C4H8ErNO8 (P21): calculated and measured properties

Volume: calculated: r2SCAN+rVV10 9.31 Å³/atom | expt.: 9.72 Å³/atom (290 K, diffraction)